PBEsol gives ordered Mg₀.₂Cd₀.₄Zn₀.₄O in Cm an E_f of -1.5 eV atom⁻¹.

PET-MAD-S 1.6+D3(BJ) (machine-learned potential) gives potassium indium selenide (KInSe₂) in I-42d an E_f of -1.1 eV atom⁻¹.

HSE06 gives potassium silver oxide (KAgO₂) in Pmmm (-2% (001) biaxial strain) a V/N of 16 A^3/atom.

r2SCAN predicts that the Ta-Cr-Mo compound TaCr₂Mo₈ in C2/m has a calculated electronic band gap of 0.0 eV.

SCAN gives PbSnBeMgP₄ in Aem2 (remark: doubtful: it includes the strain energy of another functional's geometry) a configurational energy (I-4 ordering taken as zero) of 22.06 meV atom⁻¹.

r2SCAN predicts that the Ca-Pt compound Ca₅Pt₄ in C2/m (+0.75% (001) biaxial strain) (remark: doubtful: the k-mesh, or the interpolation on it, may be too coarse) has a D(E) averaged from about 0.2 eV below to about 0.2 eV above EF of 0.255 states/eV per atom.

OFR2 gives zirconium telluride (ZrTe₂) in P6₃mc (uniaxial strain ∥ [11-20]: +1.2%) a D(E) averaged from about 0.2 eV below to about 0.2 eV above EF of 0.277 states/eV per atom.

RPA@PBEsol predicts that manganese osmium silicide (Mn₂OsSi) in F-43m (remark: doubtful: it includes the strain energy of another functional's geometry) has an E_f of -0.3 eV atom⁻¹.

rev-vdW-DF2 predicts that Ge2CdBr6 in P-31m has a calculated electronic band gap of 2.5 eV.

r2SCAN predicts that the Ru-Rh compound RuRh₈ in I4/mmm (+1% (001) biaxial strain) has a relative change in the (001) interplanar spacing of -0.857 %.

PET-OMat-S (machine-learned potential) gives the Ta-Mn-Os compound Ta₂MnOs in P4/mmm an E_f of -0.3 eV atom⁻¹.

r2SCAN+D3(BJ) predicts that C₇H₈N₄Te in P2₁ has a V/N of 11 A^3/atom.

HSE06 gives PbMgSn3Se2Te3 in Amm2 (+0.5% biaxial strain in the (001) plane) a calculated minimum direct energy gap of 0.631 eV.

HSE06 predicts that calcium tin telluride (CaSn₂Te₃) in P-3m1 has an E_f of -0.8 eV atom⁻¹.

EAM (force field) gives the Mo-Al compound Mo₅Al₂ in R-3m an elastic constant C44 of 65.62 GPa, a Poisson's ratio (Voigt–Reuss–Hill average) of 0.312, a polycrystalline longitudinal elastic wave velocity vl of 5.739 km s⁻¹, a transverse sound velocity vt of the polycrystalline aggregate of 2.998 km s⁻¹ and an elastic Debye temperature θD of 392.9 K.

HSE06 gives Ni3Ag2Cu2 in C2/m (remark: doubtful: it relaxed to a cell whose proportions differ from the given one's by over 8%) a calculated electronic band gap of 0.0 eV.

PET-OMat-S (machine-learned potential) predicts that the Au-Ag-Li compound Au₄Ag₂Li₃ in C2/m has a K0 of 73 GPa.

HSE06 predicts that manganese nickel indium nitride (MnNi₂InN) in P4/mmm (remark: doubtful: it includes the strain energy of another functional's geometry) has an E_f of -0.2 eV atom⁻¹.

r2SCAN gives ZrBaGeO₅ in C2/c a median energy of optical excitations of 9.710 eV.

HSE06 gives SrB₂S₄ in R-3 (+1% (0001) biaxial strain) a relative change in the (0001) interplanar spacing of -0.756 %.

PBEsol gives the Rh-Au-Cu compound RhAuCu₄ in Pmmm (+3% (001) biaxial strain) a V/N of 13 A^3/atom.

r2SCAN+rVV10 gives ordered ZnS₀.₅Te₀.₅ in I-42d a calculated electronic band gap of 2.0 eV. When ZnS0.5Te0.5 (alloy) is measured, the band gap is 2.36 eV.

r2SCAN predicts that ScCsH₂P₂O₈ in P2₁/c (uniaxial strain ∥ [100]: +1.5%) has a static dielectric constant κ of 8.

rVV10 gives C₈H₁₈N₂O₄ in C2/m (at p = 4 GPa) (remark: doubtful) a reciprocal of the direction-averaged inverse hole effective mass of 2.239 m_e.

MS1 gives U2Zr in P6/mmm a D(E) averaged from about 0.2 eV below to about 0.2 eV above EF of 1.891 states/eV per atom and a mean Fermi velocity ⟨vF⟩ of 2.127 10⁵ m/s.

WC gives TiAg in Pm-3m (remark: doubtful) a net magnetization of 0.5 μ_B/atom.

TASK predicts that Ga₂CS in I-42d (lattice fixed to that of Al₂CS) has an electron band mass of 0.34 m_e.

PBEsol gives the Mg-Cu compound Mg₂Cu in Fm-3m (lattice fixed to that of Mg₂Ni) a K0 of 64 GPa.

PBEsol gives Fe3CoNi4 in P4/mmm a D(E) averaged from about 0.2 eV below to about 0.2 eV above EF of 0.755 states/eV per atom, an electron spin polarization in an energy window around EF of -46.49 % and a largest local magnetic moment (spin contribution) of 2.531 μB.

HSE06 predicts that lead zinc telluride (Pb₃Zn₄Te₇) in Cm has a V/N of 36 A^3/atom.

PBEsol gives the Ti-Ni-Zn compound Ti₂NiZn₅ in I4/mmm a V/N of 14 A^3/atom.

r2SCAN gives AlB2-type VB₂ in P6/mmm (-1.6% (0001) biaxial strain) a V/N of 8 A^3/atom. In experiments on unstrained VB2 (P6/mmm), the volume is 7.93 Å³/atom (295 K, diffraction).